DFT results

InLi2 (space group Cmcm) was studied in PBE, where its ρ equals 3.79 g/cc, its ΔE vs. competing phases equals -11 meV/atom, its atomisation energy per atom equals 2.14 eV atom⁻¹ and its density of states at the Fermi energy equals 0.28 per eV per atom. Within r2SCAN, Cs2F7Pa (space group C2/c) is found to have a ρ of 5.67 g/cc, a ΔE vs. competing phases of -39 meV/atom and an atomisation energy per atom of 5.16 eV atom⁻¹. KSbSe2 (space group Cc) was studied in r2SCAN, where its mean atomic volume equals 40 Å³/atom. Experimentally, KSbSe2 (P-1) has a volume of 30.48 Å³/atom (diffraction). Within r2SCAN+rVV10, HgKP (space group P63/mmc) is found to have a ρ of 5.56 g/cc, an atomisation energy per atom of 2.12 eV atom⁻¹ and a density of states at the Fermi energy of 0.017 per eV per atom. AlCrF6Na (space group Pc) was studied in PBE+U, where its E_form equals -3.3 eV atom⁻¹. Within r2SCAN+U+rVV10, Cl6K2MnNi (space group P4/mbm) is found to have a mean atomic volume of 23 Å³/atom. BaLaDyMgS5 (space group Cmc21) was studied in PBE, where its ΔE vs. competing phases equals 18 meV/atom. ZrCoRuAl (space group P42/mmc) was studied in r2SCAN, where its ρ equals 7.88 g/cc, its ΔE vs. competing phases equals 23 meV/atom, its atomisation energy per atom equals 5.69 eV atom⁻¹ and its density of states at the Fermi energy equals 0.26 per eV per atom. CoMn3Te4 (space group I-42m) was studied in r2SCAN+rVV10, where its mean atomic volume equals 30 Å³/atom. Na2PdSe2 (space group Cmc21) was studied in r2SCAN, where its E_form equals -1.0 eV atom⁻¹. Within PBE, TeTi2V (space group P42/mmc) is found to have a ρ of 6.89 g/cc, a ΔE vs. competing phases of 134 meV/atom, an atomisation energy per atom of 4.84 eV atom⁻¹ and a density of states at the Fermi energy of 1.39 per eV per atom. NiTcTi2 (space group Fm-3m) was studied in r2SCAN, where its magnetization M equals 0.0 μ_B/atom.